We ran GGA-PBE on triclinic Fe1 H1 Li1 O5 P1 (space group P-1) (NSP calculation) and found that its cell parameter a is 5.087 Å, its unit-cell parameter b is 5.267 Å, its lattice parameter c is 7.084 Å, its volumetric mass density is 3.491 g/cc and its mean nearest-neighbor separation is 1.521 Å. Experiment gives Fe1 H1 Li1 O5 P1 (P-1) a = 5.353, b = 7.29, c = 5.119 Å (powder diffraction, on the paper's own axes). Experiment gives Fe1 H1 Li1 O5 P1 (tavorite, P-1) a density of 3.288 g/cm³.
When hexagonal ordered GaSe0.5S0.5 (space group P-6m2) is calculated with DFT-LDA, the computed electronic band gap is 0.8 eV.
When Nb3V2CN4 (space group Amm2) is calculated with LDA (VWN), the average DOS within approximately ±0.2 eV of the Fermi level is 0.425 states/eV per atom.
When trigonal ordered In0.5Al0.5P0.5As0.5 (space group P3m1) (biaxially strained by -0.8% in the (0001) plane) is calculated with revPBE+D3(BJ), the elastic strain energy is 1.435 meV atom⁻¹ and the mean in-plane stress σ∥ (positive = tensile) is -1.231 GPa.
When rhombohedral ordered Sr0.5Ca0.5S0.5Te0.5 (space group R3m) (uniaxially strained by +2% along [0001], zero transverse strain) is calculated with HSE06@PBE, the computed electronic band gap is 2.4 eV.
When tetragonal Ge2 Sb1 Sc1 Te2 (space group P4mm) (biaxially strained by -0.5% in the (001) plane) is calculated with GGA-PBE (remark: doubtful), the average DOS within approximately ±0.2 eV of the Fermi level is 0.470 states/eV per atom.
When monoclinic Mn2 O7 Si1 Te1 (space group Cm) is calculated with WC, the maximum local spin moment is 3.598 Bohr magnetons.
When hexagonal Ge1 Pb1 Ru4 (space group P-6) is calculated with PET-OMat-S (machine-learned potential), the enthalpy of formation is 0.5 eV/atom.
We ran SevenNet-l3i5 (machine-learned potential) on orthorhombic Al6 Ni1 Rh2 Ru3 (space group Immm) and found that its enthalpy of formation is -0.9 eV/atom.
We ran DFT-LDA on trigonal Pt1 S2 (space group P-3m1) (biaxially strained by -1% in the (0001) plane) (remark: without LO-TO splitting) and found that its maximum zone-center phonon frequency (no LO-TO splitting) is 354 1/cm. Experiment gives Pt1 S2 (P-3m1) a highest zone-centre phonon of 343 cm⁻¹ (film, Raman).
We ran GGA-PBEsol on tetragonal Hg1 Mg2 S5 Sn2 (space group I4/mmm) (remark: doubtful) and found that its average DOS within approximately ±0.2 eV of the Fermi level is 0.186 states/eV per atom.
When Cd2BiCl (space group R3m) is calculated with PBE+D3(BJ) (remark: doubtful), the lattice parameter c is 20.04 Å.
We ran GGA-PBE on monoclinic Mn1 O4 V1 (space group P21/c) and found that its cell parameter a is 5.360 Å, its unit-cell parameter b is 4.544 Å, its lattice parameter c is 5.397 Å, its volumetric mass density is 4.741 g/cc, its mean nearest-neighbor separation is 1.893 Å and its angle β between the conventional lattice vectors a and c is 115.2 °.
We ran HSE on NaCl-type SnSe and found that its computed electronic band gap is 0.3 eV. As measured, SnSe (B29, Pnma) has a band gap of 0.88 eV.
We ran GGA-PBE on cubic perovskite PbHfO3 and found that its computed minimum direct band gap is 2.455 eV. When PbHfO3 (perovskite, Pbam) is measured, the band gap is 3.4 eV (optical measurement).
We ran PET-OMat-S (machine-learned potential) on tetragonal Fe1 Mn1 Ni3 Pd3 (space group P-4m2) (biaxially strained by +0.5% in the (001) plane) and found that its elastic strain energy is 0.411 meV atom⁻¹ and its mean in-plane stress σ∥ (positive = tensile) is 0.986 GPa.
When orthorhombic Ge4 Ni3 Pt1 (space group Pmc21) is calculated with GGA-PBE, the average DOS within approximately ±0.4 eV of the Fermi level is 0.294 states/eV per atom.
When GaAlP2 (space group R3m) (+3.6% biaxial strain in the (0001) plane, other dimensions held) is calculated with GGA-PBEsol, the frequency of the lowest Γ-point optical mode (negative values denote imaginary frequencies) is 94.87 1/cm.
When ScBi2FeO6 (space group R3) (+3% biaxial strain in the (0001) plane) is calculated with SevenNet-l3i5 (machine-learned potential), the atomic volume is 14 Å³/atom.
When tetragonal ordered Ba0.5Sr0.5ZrO3 (space group P4/mmm) is calculated with GGA-PBEsol, the cell parameter a is 5.887 Å, the lattice parameter c is 4.161 Å, the volumetric mass density is 5.797 g/cc, the mean nearest-neighbor separation is 2.252 Å, the shortest bond length from Zr to its first coordination sphere is 2.080 Å and the longest Zr bond length in the first coordination shell is 2.082 Å.
We ran GGA-PBE on rhombohedral Ag1 S2 Zr1 (space group R3m) and found that its volumetric mass density is 5.563 g/cc, its mean nearest-neighbor separation is 2.643 Å, its cell parameter a is 3.628 Å, its lattice parameter c is 20.67 Å and its mean Ag-site bond distance (CN = 6) is 2.821 Å.
We ran GFN1-xTB (tight binding) on TiO2-II (space group Pbcn) (+0.5% uniaxial strain along [001]) and found that its atomic volume is 9 Å³/atom. Experimentally, unstrained TiO2 (P42/mnm) has a volume of 10.41 Å³/atom (diffraction).
When trigonal Bi4 Ge1 Te7 (space group P-3m1) (biaxially strained by +3% in the (0001) plane) is calculated with GFN1-xTB (tight binding), the atomic volume is 29 Å³/atom.
We ran PBE0 on CsCl-type RbBr and found that its computed minimum direct band gap is 5.888 eV. Measurements on RbBr (Fm-3m) find a band gap of 7.7 eV (single crystal).